DFT results

compound; symmetry; system; theory; remark; result; expt.
tetragonal Sr2TiRuO6; P4/mmm, no. 123; (100) plane strained biaxially by +2.4%; r2SCAN meta-GGA; -; "density of electronic states g(E) within roughly 0.2 eV on either side of the Fermi level 0.134 states/eV per atom; spin polarisation of the electronic states near the Fermi level -78.15 %; highest spin moment of any atom 1.434 μB; energy difference ΔE with respect to the unstrained lattice 15.53 meV atom⁻¹; ⟨σ∥⟩ (tension positive) 8.585 GPa"; -
Ruddlesden-Popper strontium orthotitanate; I4/mmm, no. 139; (100) plane strained biaxially by -0.75%; PET-MAD-S 1.6+D3(BJ) (machine-learned potential); -; "energy difference ΔE with respect to the unstrained lattice 1.487 meV atom⁻¹; ⟨σ∥⟩ (tension positive) -2.366 GPa"; -
trigonal ordered Sn0.5Si4.5C; P3, no. 143; (0001) plane strained biaxially by +2%; HSE06@PBE; -; theoretical direct gap Eg,dir 1.789 eV; -
hexagonal ordered W0.75Mo0.25S2; P-6m2, no. 187; (0001) plane strained biaxially by +0.75%; GFN1-xTB (tight binding); -; "hole effective mass (harmonic mean over directions) 0.674 m_0; energy difference ΔE with respect to the unstrained lattice 1.374 meV atom⁻¹; ⟨σ∥⟩ (tension positive) 1.671 GPa"; -
Os6GeAs; R-3m; -; PET-OMat-S (machine-learned potential); -; lowest Γ-point phonon frequency excluding acoustic modes (imaginary reported as negative) -32.45 cm⁻¹; -
monoclinic WFe2B3; C2/m, no. 12; -; DFT-LDA; -; "density of electronic states g(E) within roughly 0.4 eV on either side of the Fermi level 0.809 states/eV per atom; spin polarisation of the electronic states near the Fermi level -22.03 %; highest spin moment of any atom 0.978 μB"; -
MnFeSb; P4/nmm; -; PET-OMat-S (machine-learned potential); -; volume per atom 16.2 Å³ per atom; -
tetragonal ordered Co2Hf0.5Zr0.5Si2; P4/mmm, no. 123; +2.4% strain applied along the [110] axis; r2SCAN meta-GGA; -; theoretical band gap 0.00 eV; -
trigonal Se; P3221; +1% biaxial strain in the (0001) plane; PBE+D3(BJ); doubtful; "direction-averaged optical dielectric constant 20.02; n∞ (orientational average) 4.474"; "unstrained Se (P3121): electronic permittivity = 8 (in the basal plane, 298 K, crystalline); unstrained Se (trigonal, P3121): refractive index = 2.79 (single crystal, at 1060 nm, in the basal plane, 296 K)"
tetragonal MgSnS2; P4mm, no. 99; -; rev-vdW-DF2; -; formation energy -0.80 eV/atom; -
trigonal ordered In0.5Ga0.25Al0.25N; P3m1, no. 156; P3m1 ordered phase, 10% dissimilar pairs; WC; doubtful: it includes the strain energy of another functional's geometry; formation energy -0.59 eV/atom; -
NbCoTe2; -; atomically thin sheet, both in-plane lattice constants changed by -1%; r2SCAN meta-GGA; -; workfunction 4.50 eV; -
B20 nickel monosilicide; -; (001) plane strained biaxially by +0.8%; DFT-LDA; -; volume per atom 10.9 Å³ per atom; unstrained NiSi (Pnma): volume = 12.10 Å³/atom (diffraction)
cubic germanium monotelluride (GeTe); Fm-3m, no. 225; at the lattice parameters of MnTe; r2SCAN meta-GGA; -; Poisson's ratio from the Hill-averaged bulk and shear moduli 0.190; unstrained GeTe (rhombohedral, R3m): Poisson's ratio = 0.25 (ceramic, 300 K, derived from ultrasonic sound velocities)
monoclinic Pb3ZrHf2O9; Cm, no. 8; -; HSEsol; -; theoretical band gap 4.04 eV; -
orthorhombic Ga2AlSb3; Imm2, no. 44; -; HSE06@PBE; -; theoretical band gap 0.82 eV; -